DFT results

Ge₂Sb₂SeTe₄ (Cm), +1.6% equibiaxial strain in (001) by PBEsol -> energy difference ΔE with respect to the unstrained lattice 4.369 meV per atom, mean in-plane stress σ∥ (positive = tensile) 1.554 GPa
YLuAl₂O₆ (yttrium lutetium aluminum oxide) (P3̄m1), +2% equibiaxial strain in (101̄0) by PBEsol -> harmonic mean of the directional hole effective masses 1.240 m₀, energy difference ΔE with respect to the unstrained lattice 7.869 meV per atom, mean in-plane stress σ∥ (positive = tensile) 5.626 GPa
CaAuAs (calcium gold arsenide) (P6₃/mmc) by PBE -> formation enthalpy -0.87 eV atom⁻¹
ReB₄ (rhenium boride) (Immm), +2.25% equibiaxial strain in (010) by r²SCAN -> DOS near EF (about ±0.2 eV) 0.212 states/eV per atom
SnSSe (P2/m) by PBE+D3 -> V/N 25.0 A^3/atom
Li₄NiPdAs₄ (lithium nickel palladium arsenide) (C2/m) by PET-OMat-S (machine-learned potential) -> bulk elastic modulus 47 GPa
Ti₂Mo₃Ni intermetallic (P3m1), under 10 GPa by revPBE -> computed band gap Eg 0.00 eV
AlBN₂ (Pmma), under 3 GPa by rev-vdW-DF2 -> computed band gap Eg 2.27 eV
CdSnN₂ (cadmium tin nitride) (P3m1), under 3 GPa by PBE -> unit-cell edge length a 3.531 Å, c lattice constant 5.918 Å, density 6.734 g/cm^3, mean nearest-neighbour (NN) spacing 2.096 Å, mean radius of the first coordination shell around the tin site 2.004 Å
Cs₂NaAlCl₆ (cesium sodium aluminum chloride) (Fm3̄m) by vdW-DF2 -> isotropic shear modulus μ (Hill approximation) 14.21 GPa, Young's modulus E in the Hill approximation 36.02 GPa, elastic stiffness coefficient c11 43.92 GPa, elastic stiffness coefficient c12 16.75 GPa, elastic stiffness coefficient c44 14.65 GPa
Mo (Im-3m) by r2SCAN+SOC -> V/N 15.7 A^3/atom [observed: volume 15.59 Å³/atom (diffraction)]
beta-SiC by PBE -> unit-cell edge length a 4.378 Å, density 3.174 g/cm^3, mean nearest-neighbour (NN) spacing 1.896 Å, shortest C–X distance (X in the first shell) 1.896 Å, distance from C to its farthest first-shell neighbor 1.896 Å [observed: a = 4.358 Å (β), density 3.21 g/cm³ (3C)]
SnGe₂SeTe₂ (P3m1), -1.5% equibiaxial strain in (0001) by HSE06@PBE -> computed band gap Eg 0.41 eV
ordered Mg₀.₂Zn₀.₈S (R3m), under 4 GPa by BLYP -> average electron effective mass 0.18 m₀
B31 NiSi, -3% equibiaxial strain in (001) by LDA -> V/N 11.1 A^3/atom [observed: unstrained NiSi (Pnma): volume 12.09 Å³/atom (diffraction)]
L12 ScPd3 (Pm-3m) by PET-OMat-S (machine-learned potential) -> V/N 16.1 A^3/atom [observed: volume 15.50 Å³/atom (diffraction)]